First-principles data

- CdZn4Se5 in R3m, No. 160, (11-20) slab, thickness t = 8.1 Å: PBE theoretical min. direct gap 1.869 eV; vs experiment: Cd0.2Zn0.8Se (alloy, zincblende, F-43m): band gap = 2.37 eV (film, 300 K, spectroscopic ellipsometry)
- Al2PAs in Pmn21, No. 31, (110) slab, thickness t = 6.8 Å: HSE06@PBE theoretical min. direct gap 2.627 eV
- PbZnO2 in P4mm: r2SCAN+rVV10 theoretical min. direct gap 2.098 eV
- CaMg2Bi2 in P-3m1, No. 164, (11-20) slab, thickness t = 4.7 Å: HSE06@PBE theoretical min. direct gap 1.690 eV
- cubic aluminum arsenide, (110) slab, thickness t = 10.1 Å: r2SCAN theoretical min. direct gap 1.601 eV; vs experiment: bulk AlAs (zincblende, F-43m): smallest direct gap = 3.02 eV (300 K)
- 4H-germanium, (0001) slab, slab thickness 20.0 Å, H-passivated: HSEsol theoretical min. direct gap 0.591 eV
- GeSnSSe in R3m, No. 160: HSE06@PBE theoretical min. direct gap 0.504 eV
- WMoSe4 in Pmma, sheet, 1 layer: HSE06@PBE theoretical min. direct gap 2.054 eV; vs experiment: bulk WMoSe4 (alloy, P63/mmc): smallest direct gap = 1.6 eV (80 K, reflectance)